[HSEsol] AlB2N3 (space group Imm2), (100) surface, 6.8 Å film: computed bandgap energy = 3.5 eV
[GGA-PBEsol] Tl2Au (space group I4/mcm): ΔEf = 0.0 eV per atom
[LAK] Sn2MgO3 (space group P2_1/m), Au_Mg center, 1/4 substitution: total magnetic moment per cell = 1 μ_B, max. atomic spin moment ms = 0.507 μ_B
[GGA-PBEsol] β-Si3N4(0001) surface (space group P6_3/m), 7.3 Å thin film: mean nearest-neighbour distance = 1.680 angstrom, slab thickness between the outermost nuclei = 6.391 angstrom, shortest nearest-neighbor distance = 1.607 angstrom
[revPBE] zircon-type HfSiO4(110) surface, 11.6 Å thin film: computed direct gap Eg,dir = 4.706 eV
[GGA-PBEsol] hexagonal close-packed Ru(0001) surface, 17.2 Å thin film: density of states N(E) averaged over approximately EF ± 0.2 eV = 0.953 states/eV per atom
[GGA-PBEsol] InCu3O2 (space group R-3m) (remark: doubtful): density of states N(E) averaged over approximately EF ± 0.2 eV = 0.046 states/eV per atom
[HSE06@PBE] ferroelectric NaNO2(010) surface, 13.7 Å thin film: E_vac − E_CBM = 3.7 eV
[GGA-PBE] Ta2ZrC3 (space group P-3m1), V_Zr^0 center, 24-atom host supercell, chemical potentials taken from the elemental phases (remark: doubtful: it includes the strain energy of another functional's geometry): formation enthalpy = 5.7 eV
[GGA-PBE] AlCu2Ni (space group P3m1): ΔEf = -0.1 eV per atom
[GGA-PBE] GaIn3As4 (space group P3m1): computed bandgap energy = 0.0 eV [expt.: GaIn3As4 (alloy, F-43m): band gap 0.57 eV (13 K, photoluminescence)]
[r²SCAN+D3(BJ)] Mo4S4Se3Te (space group Pm), Nb_Mo center (next to 5 S and 1 Se), 12.5% Nb-doped: cell length a = 5.687 angstrom, lattice parameter b = 3.291 angstrom, unit-cell edge length c = 12.68 angstrom, doped-site bond distance d_avg, averaged over the 6 nearest neighbours = 2.472 angstrom, lattice volume change on a per-atom basis = 0.281 %